Simulation summary

| Compound | Space group | System | Method | Volume [Å³ per atom] | experiment |
|---|---|---|---|---|---|
| B3 BeSe | - | at 10 GPa | r2SCAN meta-GGA | 15.6 | - |
| 3C-SiC | F-43m | - | MS2 | 10.3 | volume = 10.35 Å³/atom (diffraction) |
| ordered ZnS0.5Se0.5 | P3m1 | - | DFT-LDA | 20.0 | - |
| hexagonal La2O2S | P-3m1 | +2.4% biaxial strain in the (0001) plane | LAK | 21.0 | unstrained La2O2S (P-3m1): volume = 19.70 Å³/atom (diffraction) |
| Pt | - | at 2.5 GPa | GFN1-xTB (tight binding) | 17.1 | Pt (Fm-3m) at ambient pressure: volume = 15.08 Å³/atom (diffraction) |
| In | I4/mmm | at 1.5 GPa | GGA-PBE | 26.5 | In (I4/mmm) at ambient pressure: volume = 26.14 Å³/atom (diffraction) |
| tetragonal PtS | - | -0.5% [001] uniaxial strain | SevenNet-0 (machine-learned potential) | 19.2 | unstrained PtS (P42/mmc): volume = 18.36 Å³/atom (diffraction) |
| InNaS2 | R-3m | - | DFT-LDA | 19.9 | volume = 20.76 Å³/atom (diffraction) |
| NiAs-type VP | - | - | GGA-PBEsol | 12.9 | volume = 13.62 Å³/atom (diffraction) |
| rock-salt BaSe | Fm-3m | - | PET-OMAD-S (machine-learned potential) | 35.3 | volume = 35.94 Å³/atom (diffraction) |
| CuAu-ordered GaP0.5As0.5 | - | biaxial ε∥ = -1%, (001) plane | r2SCAN meta-GGA | 21.4 | - |
| AgCuTi2 | P4/mmm | - | vdW-DF | 16.4 | - |
| ZrNCl | R-3m | at 1.5 GPa | PBE+D3(BJ) | 16.7 | ZrNCl (R-3m) at ambient pressure: volume = 17.29 Å³/atom (diffraction) |
| B2 W0.5Mo0.5 | - | - | optB86b-vdW | 15.8 | - |
| ZrP2 | P6/mmm | - | r²SCAN+SOC | 16.4 | ZrP2 (Pnma): volume = 16.69 Å³/atom (diffraction) |
| RuTa2N3 | P-62m | - | MACE-MPA-0 (machine-learned potential) | 11.1 | - |
| 4H-Ag | P63/mmc | -1.5% biaxial strain in the (0001) plane | r2SCAN meta-GGA | 17.0 | unstrained Ag (P63/mmc): volume = 18.04 Å³/atom (diffraction) |
| NbVC2 | P-6m2 | - | GGA-PBEsol | 11.7 | - |
| rocksalt SrS | - | biaxial ε∥ = +2.4%, (001) plane | PET-MAD-S 1.6 (machine-learned potential) | 28.8 | unstrained SrS (Fm-3m): volume = 27.26 Å³/atom (diffraction) |
| HfSiSe4 | I41/amd | - | r2SCAN meta-GGA | 24.5 | - |
| NiMoWTi | F-43m | - | GGA-PBE | 14.8 | - |
| T2-Al2MgC2 | - | - | PET-OMat-S (machine-learned potential) | 11.5 | volume = 11.49 Å³/atom (298 K, diffraction) |
| RhNiAl2 | P4/mmm | - | GGA-PBE | 12.9 | - |
| InP | - | - | TPSS | 26.3 | volume = 25.27 Å³/atom (diffraction) |